Calculated properties

delta-Ni₂Si / PET-MAD-S 1.6 (machine-learned potential) / mean atomic volume 11 Å³/atom [experiment: volume = 10.92 Å³/atom (diffraction)]
tetragonal WAl₈ in I4/mmm / EAM (force field) (remark: doubtful: it relaxed to a cell whose proportions differ from the given one's by over 8%) / mean atomic volume 17 Å³/atom
tetragonal Sr₅CaHg₄ in P4/mmm / r²SCAN / mean atomic volume 35 Å³/atom
Sr3Mo2Se7 in I4/mmm / r²SCAN / mean atomic volume 27 Å³/atom
rhombohedral CaCu₂Al in R-3m / HSE / mean atomic volume 20 Å³/atom
monoclinic La₄Bi₃Te in P2/c, biaxial ε_∥ = -0.5%, (100) plane / MACE-MPA-0 (machine-learned potential) / mean atomic volume 36 Å³/atom
triclinic CuGaCl₄ in P-1 / SevenNet-0+D3(BJ) (machine-learned potential) / mean atomic volume 24 Å³/atom [experiment: CuGaCl4 (P-42c): volume = 24.90 Å³/atom (288 K, diffraction)]
rhombohedral TaMo₆ in R-3m / GGA-PBEsol / mean atomic volume 16 Å³/atom
RbKCu2C4 in P-4m2 / r²SCAN / mean atomic volume 24 Å³/atom
tetragonal Cs₂SnCl₂At₂ in I4/mmm, pressure: 2 GPa / GGA-PBEsol / mean atomic volume 38 Å³/atom
orthorhombic HfZrNi₈As₄ in Cmmm / r²SCAN / mean atomic volume 13 Å³/atom
ScHfNO2 in I212121, +1% biaxial strain in the (001) plane / HSE / mean atomic volume 12 Å³/atom
cubic Sc₂RuAu in Fm-3m / PET-MAD-S 1.6 (machine-learned potential) / mean atomic volume 18 Å³/atom
CO2 in Pbcn, at 4.5 GPa / r²SCAN+D3(BJ)-ATM / mean atomic volume 11 Å³/atom [experiment: CO2 (Pa-3) at ambient pressure: volume = 14.82 Å³/atom (150 K, diffraction)]
Li5NI2 in Immm / PET-OMAD-S+D3(BJ) (machine-learned potential) / mean atomic volume 18 Å³/atom
tetragonal InMoIr₂ in P4/mmm / TM / mean atomic volume 16 Å³/atom
tetragonal Ti₂Co₄CuRh in P4/mmm, pressure: 10 GPa / PET-OMat-S (machine-learned potential) / mean atomic volume 12 Å³/atom
Nb2O5 in P-1, at 16 GPa / r²SCAN+D3(BJ) / mean atomic volume 10 Å³/atom [experiment: Nb2O5 (C2/c) at ambient pressure: volume = 11.91 Å³/atom (diffraction)]
BeMg2SSe2 in Imm2 / r²SCAN / mean atomic volume 22 Å³/atom
tetragonal Ti₅Mo₄Ru in P4/mmm / HSE / mean atomic volume 15 Å³/atom
L12 PdCu3 in Pm-3m, -3% uniaxial strain along [111] / HSE / mean atomic volume 13 Å³/atom [experiment: unstrained PdCu3 (Pm-3m): volume = 12.56 Å³/atom (diffraction)]
hexagonal ZnTe in P6₃/mmc / r²SCAN (remark: doubtful: it relaxed to a cell whose proportions differ from the given one's by over 8%) / mean atomic volume 30 Å³/atom [experiment: ZnTe (F-43m): volume = 28.22 Å³/atom (diffraction)]
rhombohedral PbCd₄SSe₄ in R3m / GGA-PBEsol / mean atomic volume 23 Å³/atom
trigonal Ta₂WSiC₄ in P3m1, biaxial ε_∥ = +2.25%, (0001) plane / r²SCAN / mean atomic volume 13 Å³/atom
triclinic C₁₄H₁₆Cl₂N₂O₆ in P-1 / MACE-MPA-0+D3(BJ) (machine-learned potential) (remark: doubtful: it relaxed to a cell whose proportions differ from the given one's by over 8%) / mean atomic volume 10 Å³/atom [experiment: volume = 9.91 Å³/atom (180 K, diffraction)]
trigonal PdAu₂In in P3m1, under uniaxial strain of -1.5% in the [11-20] direction / r²SCAN / mean atomic volume 18 Å³/atom
elpasolite Cs₂AgBiCl₆, biaxial ε_∥ = -0.75%, (001) plane / GGA-PBEsol / mean atomic volume 30 Å³/atom [experiment: unstrained Cs2AgBiCl6 (Fm-3m): volume = 31.43 Å³/atom (293 K, diffraction)]
monoclinic K₂Ti₂O₅ in C2/m / MACE-MPA-0 (machine-learned potential) / mean atomic volume 16 Å³/atom
monoclinic Ba₃Sr₃Ir₃Al₂Ga in Cm, under uniaxial strain of -1.6% in the [010] direction / GGA-PBEsol / mean atomic volume 33 Å³/atom
monoclinic Ti₃Te₄ in C2/m, pressure: 3 GPa / GGA-PBEsol / mean atomic volume 22 Å³/atom
cubic PdSe₂ in Pa-3, pressure: 4 GPa / rMS-RPBEl / mean atomic volume 19 Å³/atom [experiment: PdSe2 (Pbca) at ambient pressure: volume = 21.20 Å³/atom (diffraction)]
tetragonal Ba₂ZrHfO₆ in P4/mmm / GGA-PBEsol / mean atomic volume 14 Å³/atom